DFT results

According to HSE, Na<sub>2</sub>PbGeSe<sub>4</sub> (space group Cm) (+2.25% (010) biaxial strain, out-of-plane dimension fixed) (remark: without LO-TO splitting) has a highest zone-center phonon frequency of 277 cm-1.
According to r²SCAN, Cs<sub>3</sub>At<sub>2</sub>IBr<sub>3</sub>Cl<sub>3</sub> (space group Cm) (remark: without LO-TO splitting) has a highest zone-center phonon frequency of 234 cm-1.
At the GGA-PBEsol level, Li<sub>2</sub>Sr<sub>2</sub>PAs (space group P-6m2) (remark: without LO-TO splitting) shows a highest zone-center phonon frequency of 412 cm-1.
According to MACE-MPA-0 (machine-learned potential), Mg<sub>2</sub>Cu<sub>3</sub>Sb (space group R-3m) (remark: without LO-TO splitting) has a highest zone-center phonon frequency of 262 cm-1.
According to PET-MAD-S 1.6 (machine-learned potential), Zr6Ti4AgPd (space group I4/mmm) (remark: without LO-TO splitting) has a highest zone-center phonon frequency of 213 cm-1.
At the r²SCAN level, YTaO<sub>4</sub> (space group Cmc2<sub>1</sub>) (remark: without LO-TO splitting) shows a highest zone-center phonon frequency of 890 cm-1. Experimentally, YTaO4 (C2/c) has a highest zone-centre phonon of 825 cm⁻¹ (powder, Raman at room temperature).
According to SevenNet-0 (machine-learned potential), TiMoC<sub>2</sub> (space group R3m) (remark: without LO-TO splitting) has a highest zone-center phonon frequency of 673 cm-1.
According to GGA-PBEsol, Li<sub>3</sub>Tl (space group Fm-3m) (P = 3 GPa) (remark: without LO-TO splitting) has a highest zone-center phonon frequency of 387 cm-1.
According to HSE, B<sub>2</sub>Al<sub>4</sub>P<sub>5</sub>As (space group P3m1) (remark: without LO-TO splitting) has a highest zone-center phonon frequency of 730 cm-1.
At the GGA-PBEsol level, Rh2Fe3 (space group I4/mmm) (remark: without LO-TO splitting) shows a highest zone-center phonon frequency of 270 cm-1.
According to SevenNet-l3i5 (machine-learned potential), AgMn<sub>2</sub>InTe<sub>4</sub> (space group I-42m) (remark: without LO-TO splitting) has a highest zone-center phonon frequency of 174 cm-1.
At the GGA-PBEsol level, GeSn5C2 (space group P3m1) (remark: without LO-TO splitting) shows a highest zone-center phonon frequency of 615 cm-1.